{"compound": "WC-type NbN", "system": "(0001) biaxial strain, ε = -3%", "method": "r2SCAN", "average DOS within approximately ±0.2 eV of the Fermi level [states/eV per atom]": 0.074, "energy relative to the unstrained structure [meV per atom]": 50.57, "average in-plane stress (tensile positive) [GPa]": -25.82}
{"compound": "WMoO6", "space_group": "P21/m", "system": "-0.5% biaxial strain in the (001) plane", "method": "SevenNet-0 (machine-learned potential)", "energy relative to the unstrained structure [meV per atom]": 0.466, "average in-plane stress (tensile positive) [GPa]": -1.042}
{"compound": "trigonal Ge5C7", "space_group": "P3m1", "method": "PW91", "average DOS within approximately ±0.4 eV of the Fermi level [states/eV per atom]": 0.144}
{"compound": "monoclinic Sb2S3", "space_group": "C2/m", "system": "(001) biaxial strain, ε = +3%", "experimental value": "unstrained Sb2S3 (Pnma): volume 24.37 Å³/atom (diffraction)", "method": "PBE+D3(BJ)", "average volume per atom [Å^3/atom]": 24}
{"compound": "tetragonal ordered CuIn0.5Al0.5Se2", "space_group": "I-4", "system": "+3% [100] uniaxial strain", "method": "PBE", "remark": "doubtful: it includes the strain energy of another functional's geometry", "energy relative to the unstrained structure [meV per atom]": -0.494}
{"compound": "tetragonal ordered Ba0.5Sr0.5TaO3", "space_group": "P4/mmm", "system": "in the unit cell of BaSrRu2O6", "method": "PBE", "calculated band gap [eV]": 0.0}
{"compound": "trigonal ordered AgGa0.5Al0.5O2", "space_group": "P-3m1", "method": "PBEsol", "min. optical phonon freq. at Γ (imag. as negative) [cm^-1]": 40.91, "orientationally averaged electronic relative permittivity εr,∞": 6.091, "n_avg (long-wavelength limit, mean over directions)": 2.468, "linear birefringence (e-ray index minus o-ray index)": -0.164}
{"compound": "rhombohedral CoNi2TeO6", "space_group": "R3", "system": "(0001) biaxial strain, ε = -1.5%", "method": "PET-OMat-S (machine-learned potential)", "average volume per atom [Å^3/atom]": 11}